Calculations on LiTlZrF$_{6}$ (space group P312, No. 149) with GGA-PBEsol yield a lowest ω$_{opt}$(Γ) (< 0 if imaginary) of 48.11 cm-1, an average ε$_{∞}$ of 2.392, a directionally averaged long-wavelength refractive index of 1.546 and a signed birefringence (n$_{ε}$ − n$_{ω}$) of 0.026.
Calculations on In$_{4}$NP$_{2}$As (space group R3m, No. 160) (under 6 GPa pressure) with r2SCAN meta-GGA yield a lowest ω$_{opt}$(Γ) (< 0 if imaginary) of 30.88 cm-1.
With SevenNet-0 (machine-learned potential), we obtain for Co3Ir3MoTi (space group P-4m2) a lowest ω$_{opt}$(Γ) (< 0 if imaginary) of 72.70 cm-1.
With PET-OMat-S (machine-learned potential), we obtain for rock-salt GaN (space group Fm-3m) (+1.5% biaxial strain in the (110) plane) a lowest ω$_{opt}$(Γ) (< 0 if imaginary) of 117.1 cm-1.
With r2SCAN meta-GGA, we obtain for Hf$_{4}$PtPd (space group P4/mmm, No. 123) (uniaxial strain ∥ [001]: -2.4%) a lowest ω$_{opt}$(Γ) (< 0 if imaginary) of 58.54 cm-1.
Calculations on InBiO$_{2}$ (space group R$\bar{3}$m, No. 166) with DFT-LDA yield a lowest ω$_{opt}$(Γ) (< 0 if imaginary) of 58.23 cm-1.
With r2SCAN meta-GGA, we obtain for Hf$_{2}$TiMnAl$_{3}$ (space group P6mm, No. 183) (uniaxial strain ∥ [11$\bar{2}$0]: -1%) (remark: doubtful) a lowest ω$_{opt}$(Γ) (< 0 if imaginary) of 115.2 cm-1.
In the lab, BaWO4 (I41/a) shows a refractive index of 1.84. With r2SCAN meta-GGA, we obtain for BaWO$_{4}$ (space group I4$_{1}$/amd, No. 141) a lowest ω$_{opt}$(Γ) (< 0 if imaginary) of 56.51 cm-1, an average ε$_{∞}$ of 2.898, a directionally averaged long-wavelength refractive index of 1.702 and a signed birefringence (n$_{ε}$ − n$_{ω}$) of 0.100.